Simulation summary

orthorhombic ordered GeTe0.5Se0.5 (space group Pmc21, orthorhombic); r2SCAN+D4; ΔH_f: -0.10 eV per atom
Bi10Te3 (space group R-3m); r2SCAN+D4; ΔH_f: -0.10 eV per atom
monoclinic Y15NiGe16O56 (space group Cm, monoclinic); r²SCAN; ΔH_f: -2.75 eV per atom
orthorhombic SrSnO3 (space group Pnma); r2SCAN+rVV10; ΔH_f: -2.57 eV per atom
monoclinic Mn5Fe5Ga2 (space group Cm, monoclinic); r²SCAN; ΔH_f: -0.02 eV per atom
MnRhAl2 (space group P4/mmm); r²SCAN; ΔH_f: -0.71 eV per atom
BaAg2Sn2 (space group I4/mmm); r²SCAN; ΔH_f: -0.43 eV per atom
β-Li3VO4; r²SCAN; ΔH_f: -2.55 eV per atom
monoclinic Pd8Au3 (space group C2/m, monoclinic); r²SCAN; ΔH_f: -0.05 eV per atom
MgNi7C32O32 (space group R3); r2SCAN+rVV10; ΔH_f: -0.60 eV per atom
rhombohedral CsPrSe2 (space group R-3m, rhombohedral); r2SCAN+rVV10; ΔH_f: -2.02 eV per atom
monoclinic ScP3O9 (space group Cc, monoclinic); r²SCAN; ΔH_f: -2.68 eV per atom
orthorhombic V2Sb (space group Pmmn, orthorhombic); r²SCAN; ΔH_f: -0.23 eV per atom
Th4GeAs3 (space group Pm-3m); r2SCAN+rVV10; ΔH_f: -1.45 eV per atom
monoclinic Zr3AsTe3 (space group Cm, monoclinic); r2SCAN+rVV10; ΔH_f: -1.08 eV per atom
hexagonal CaPd6As4 (space group P-6m2, hexagonal); r²SCAN; ΔH_f: -0.56 eV per atom
tetragonal Ba2TiO4 (space group I4/mmm, tetragonal); r2SCAN+rVV10; ΔH_f: -3.35 eV per atom; vs experimental value: Ba2TiO4 (P21/c): formation enthalpy = -2243 kJ/mol
triclinic K2MgWO2(AsO4)2 (space group P1, triclinic); r²SCAN; ΔH_f: -2.07 eV per atom
monoclinic Y7ZnIn8Te16 (space group Cm, monoclinic); HSEsol; ΔH_f: -1.01 eV per atom
tetragonal LiBeP (space group P4/nmm, tetragonal); r²SCAN; ΔH_f: -0.67 eV per atom
rhombohedral Sr6Co5O15 (space group R32, rhombohedral); r²SCAN; ΔH_f: -2.17 eV per atom
orthorhombic ordered Sr0.5Ca0.5Au (space group Pmma, orthorhombic); r²SCAN; ΔH_f: -0.82 eV per atom
orthorhombic Rh2ZnB (space group Cmcm, orthorhombic); r²SCAN; ΔH_f: -0.48 eV per atom
CrSi2-type WAl2; r²SCAN; ΔH_f: -0.02 eV per atom